{"compound": "(11-20) PbSnTe2 surface", "space_group": "R-3m, no. 166", "system": "t_film = 4.5 Å", "method": "GGA-PBEsol", "ionization potential [eV]": 4.5}
{"compound": "InGaO3", "space_group": "R-3", "experimental value": "InGaO3 (β-Ga2O3 type, C2/m): band gap = 3.3 eV (approximate)", "method": "HSE06@PBE", "theoretical minimum direct band gap [eV]": 3.143}
{"compound": "TiSiC2", "space_group": "P63mc, no. 186", "method": "GGA-PBEsol", "enthalpy of formation [eV per atom]": -0.1}
{"compound": "AgNO2", "space_group": "Imm2", "system": "Si substituting for N, 1 in 8", "method": "DFT-LDA", "remark": "doubtful: it includes the strain energy of another functional's geometry", "substitution energy E_sub [eV]": -2.2}
{"compound": "zinc-blende CdTe", "space_group": "F-43m", "system": "(110) surface, 13.8 Å film", "method": "revPBE+D3", "remark": "doubtful: it includes the strain energy of another functional's geometry", "surface energy [J m⁻²]": 0.4}
{"compound": "L12 Pd3Sn", "space_group": "Pm-3m", "experimental value": "volume = 15.61 Å³/atom (diffraction)", "method": "r²SCAN", "V/N [Å³ per atom]": 16}
{"compound": "(100) MgHg4Te5 surface", "space_group": "I-4m2, no. 119", "system": "t_film = 4.6 Å", "method": "PET-OMAD-S (machine-learned potential)", "surface energy [J m⁻²]": 0.2}
{"compound": "δ′-NbN", "system": "Zr incorporated on the Nb sublattice (Zr_Nb), substituted fraction x = 1/18", "method": "AM05", "density of states N(E) averaged over approximately EF ± 0.4 eV [states/eV per atom]": 0.244}
{"compound": "Sc3InN4", "space_group": "R-3m", "system": "C substituting for N (next to 3 In and 3 Sc), 6.25% C", "method": "DFT-LDA", "theoretical maximum gap around the Fermi energy [eV]": 0.399, "theoretical HOMO-LUMO gap [eV]": 0.000}
{"compound": "3R-WS2", "system": "freestanding sheet, 3-layer slab", "method": "r2SCAN+D3(BJ)-ATM", "remark": "doubtful", "electron affinity χ [eV]": 4.0}
{"compound": "NbMoN2", "space_group": "P-6m2, no. 187", "method": "PBE+D2", "density of states N(E) averaged over approximately EF ± 0.2 eV [states/eV per atom]": 0.449, "average Fermi velocity [10⁵ m/s]": 3.977}
{"compound": "Mg4ZnO5", "space_group": "Immm, no. 71", "method": "rigid-ion Morse (force field)", "V/N [Å³ per atom]": 9}
{"compound": "(001) Co surface", "space_group": "Fm-3m, no. 225", "system": "t_film = 5.3 Å", "experimental value": "Co (fcc, Fm-3m): work function = 5 eV", "method": "PW91", "work function φ [eV]": 4.7}
{"compound": "stannite-type Cu2ZnGeS4", "system": "neutral Ge vacancy (V_Ge), 32 atoms per supercell", "experimental value": "undoped Cu2ZnGeS4 (stannite, I-42m): band gap = 2.25 eV (300 K, direct)", "method": "optB88-vdW", "theoretical maximum gap around the Fermi energy [eV]": 0.481, "theoretical HOMO-LUMO gap [eV]": 0.000}
{"compound": "Cs3RbBr2I2", "space_group": "R-3m, no. 166", "system": "neutral I vacancy (V_I), vs. pure elements, 32 atoms/cell", "method": "GGA-PBE", "remark": "doubtful: it includes the strain energy of another functional's geometry", "formation enthalpy [eV]": 3.6}
{"compound": "Lu2S3", "space_group": "R-3c", "system": "(0001) surface, 6.0 Å film", "method": "r²SCAN", "electron affinity χ [eV]": 2.6}